Simulation summary

tetragonal Cu₄Ca₄SbAs₃ [I4mm] | DFT-r2SCAN (remark: without LO-TO splitting) | highest zone-center phonon frequency 226 cm⁻¹
HfTi2N [Cmmm] | DFT-PBEsol | calculated band gap 0.00 eV
zinc-blende CdTe [F-43m], +4.5% uniaxial strain along [110], other dimensions held | DFT-r2SCAN (remark: without LO-TO splitting) | highest zone-center phonon frequency 129 cm⁻¹ [expt.: unstrained CdTe (F-43m): highest zone-centre phonon = 141 cm⁻¹ (Raman scattering)]
HfNbN2 [P-6m2], 3 + 3 superlattice | DFT-r2SCAN | density 11.18 g/cm³ | mean distance to the nearest neighbour 2.228 Å | lattice constant a 3.054 Å | lattice constant c 16.52 Å | mean distance from Nb to its 6 nearest neighbours 2.231 Å | mean distance from Hf to its 6 nearest neighbours 2.243 Å
Cu2ZnGeTe4 [I-42m], -1.5% uniaxial strain along [100] | DFT-r2SCAN | lattice constant c 12.05 Å | density 5.944 g/cm³ | mean distance to the nearest neighbour 2.576 Å | shortest distance from Cu to its first shell of neighbours 2.551 Å | longest distance from Cu to its first shell of neighbours 2.551 Å | mean transverse strain 0.539 % [expt.: unstrained Cu2ZnGeTe4 (stannite, I-42m): density = 6.067 g/cm³ (300 K, X-ray); unstrained Cu2ZnGeTe4 (I-42m): a = 5.999, c = 11.918 Å (powder X-ray diffraction)]
monoclinic CoFI [P2₁/m] | r²SCAN+rVV10 | net magnetic moment 1.00 μB per atom
orthorhombic Sr₄SeTe₂S [Cmmm] | PET-OMat-S (machine-learned potential) | bulk modulus 36 GPa
V2Pt [Fmmm], on the lattice of V2Ni | DFT-HSE06 | calculated band gap 0.00 eV